Crystal & Symmetry & Case & lab value & Functional & Remark & Result \\
\hline
tetragonal Ba$_3$In$_2$O$_6$ & I4/mmm, no. 139 & -2.4% biaxial strain in the (100) plane & - & DFT (LDA) & - & hole effective mass (harmonic mean over directions) 1.042 m_0 \\
tetragonal CaCdCu$_4$S$_8$Sn$_2$ & P$\bar{4}$2m, no. 111 & - & - & r2SCANh & - & calculated energy band gap 1.2 eV \\
BaTiO3 & I4/m & - & BaTiO3 (phase not stated): electron mass 10 m_e (smallest effective mass, slightly oxygen-deficient) & DFT-r2SCAN & doubtful & electron band mass 3.79 m_0 \\
Nd$_{2}$CoO$_{4}$ & Fmmm & - & - & DFT-r2SCAN & not the ground state & max. atomic spin moment m$_s$ 2.911 μB \\
hexagonal ordered Si$_{0.5}$Ge$_{0.5}$ & P$\bar{6}$m2, no. 187 & +1.6% uniaxial strain along [11-20] & Si0.5Ge0.5 (diamond-type random alloy, Fd-3m): highest zone-centre phonon 490 cm⁻¹ (film, 300 K, Raman scattering) & DFT-PBE & without LO-TO splitting & highest optical phonon frequency at Γ 463 cm-1 \\
CuScI3Br & Cm & - & - & PBE+D3(BJ) & - & average Sc-site bond length (6 nearest neighbors) 2.814 Å \\
tetragonal ordered Sc$_{0.8}$In$_{0.2}$N & I4/mmm, no. 139 & +1.5% biaxial strain in the (001) plane, other dimensions held & - & DFT-PBE & - & average nearest-neighbor distance ⟨d$_{NN}$⟩ 2.250 Å; minimum first-shell coordination distance d$_{min}$ of Sc 2.217 Å; distance from Sc to its farthest first-shell neighbor 2.341 Å \\
tetragonal F$_6$K$_2$MnZn & P4/mmm, no. 123 & - & - & DFT-r2SCAN & - & magnetic moment per atom 0.0 μB per atom \\
tetragonal nickel monoselenide & P4$_2$/mmc, no. 131 & +3% uniaxial strain along [001], other dimensions held & - & DFT-r2SCAN & - & mean Fermi speed 1.485 10⁵ m/s; strain energy 9.603 meV atom⁻¹; uniaxial normal stress (compression negative) 5.486 GPa \\
wurtzite boron monophosphide & P6$_3$mc, no. 186 & -1% biaxial strain in the (0001) plane & - & PET-OMat-S (machine-learned potential) & - & softest optical mode frequency at q = 0 (negative if unstable) 211.9 cm-1 \\
HfZrCN & R3m & +2% biaxial strain in the (0001) plane, other dimensions held & - & PW91 & - & density of states within about 0.2 eV of the Fermi energy 0.253 states/eV per atom; mean Fermi speed 8.145 10⁵ m/s \\
MoS$_2$Te$_2$W & - & two-dimensional structure, +1.2% biaxial strain in its plane & - & DFT-PBEsol & - & electron band mass 0.45 m_0 \\
tetragonal O$_9$Pb$_3$SnTi$_2$ & P4mm, no. 99 & -0.8% biaxial strain in the (001) plane & - & DFT-r2SCAN & - & atomic volume 13 Å³ per atom \\
LiBaBi & P-6m2 & - & - & PET-MAD-S 1.6 (machine-learned potential) & - & elastic modulus C$_{44}$ 16.00 GPa; polycrystalline Poisson's ratio ν (Hill average) 0.186; polycrystalline longitudinal elastic wave velocity v$_l$ 2.952 km/s; transverse elastic wave velocity in the polycrystal 1.833 km/s; θ$_D$^el 186.0 K \\
O3-NaVS2 & R-3m & - & - & DFT-PBEsol & not the ground state; doubtful: the average over energy may be far from the value at the Fermi level itself, and can even change the other way & spin polarization near E$_F$ 99.13 % \\
C$_2$SiTi$_3$ MAX phase & - & +1.5% biaxial strain in the (11-20) plane & unstrained C2SiTi3 (P63/mmc): a = 3.067 Å, density 4.5 g/cm³ (polycrystal, 298 K) & DFT-PBE & - & lattice parameter a 3.102 Å; lattice parameter c 17.99 Å; crystallographic density D$_x$ 4.383 g cm⁻³; average nearest-neighbor distance ⟨d$_{NN}$⟩ 2.219 Å; minimum first-shell coordination distance d$_{min}$ of C 2.094 Å; distance from C to its farthest first-shell neighbor 2.219 Å \\